Computed values

Within WC, rutile germanium dioxide ([110] axis strained by +2%, remaining dimensions unchanged) is found to have a theoretical band gap E$_{g}$ of 1.53 eV. Experiment gives unstrained GeO2 (rutile, P42/mnm) a band gap of 4.6 eV (single crystal, spectroscopic ellipsometry).
Within HISS, Zr$_{2}$VMo$_{2}$ (space group R$\bar{3}$m) (keeping the Ti$_{2}$VMo$_{2}$ lattice) is found to have a theoretical band gap E$_{g}$ of 0.00 eV.
GaS (gallium(II) sulfide) (space group R$\bar{3}$m) (uniaxial strain ε = -0.5% along [0001]) was studied in HSE06+D3(BJ), where its theoretical band gap E$_{g}$ equals 2.38 eV. Experiment gives GaS (3-layer polytype, R-3m) a band gap of 2.55 eV (film, room-temperature photoluminescence).
Within RS-DDH+SOC, SnB$_{2}$O$_{3}$H$_{2}$ (space group P31m) (keeping the SnB$_{2}$O$_{3}$F$_{2}$ lattice) is found to have a theoretical band gap E$_{g}$ of 4.26 eV.
Within HISS, WNi$_{2}$ (space group Cmcm) is found to have a theoretical band gap E$_{g}$ of 0.00 eV.
Ga$_{5}$AlP$_{4}$Sb$_{2}$ (space group Pmm2) (biaxial ε$_{∥}$ = +0.75%, (001) plane) was studied in B1WC, where its theoretical band gap E$_{g}$ equals 1.08 eV.
Within PBEsol+D3(BJ), ordered MgS$_{0.5}$Se$_{0.5}$ (space group R$\bar{3}$m) is found to have a theoretical band gap E$_{g}$ of 2.00 eV.
Within HSEsol+SOC, Sc$_{2}$Hf$_{3}$N$_{4}$ (space group P$\bar{3}$m1) is found to have a theoretical band gap E$_{g}$ of 0.00 eV.
TaW$_{5}$ (space group Cmmm) was studied in rev-vdW-DF2, where its theoretical band gap E$_{g}$ equals 0.00 eV.
ordered Hf$_{0.75}$Ti$_{0.25}$N (space group Cmmm) was studied in HISS, where its theoretical band gap E$_{g}$ equals 0.00 eV.
Within HSE06, WAgGa (space group P4/nmm) is found to have a theoretical band gap E$_{g}$ of 0.00 eV.
Within DSH, AgCNS (space group R3m) (uniaxial strain ε = +1.5% along [1$\bar{1}$00]) is found to have a theoretical band gap E$_{g}$ of 4.87 eV. Experiment gives AgCNS (C2/c) a band gap of 3.4 eV (powder, nanostructure, diffuse reflectance).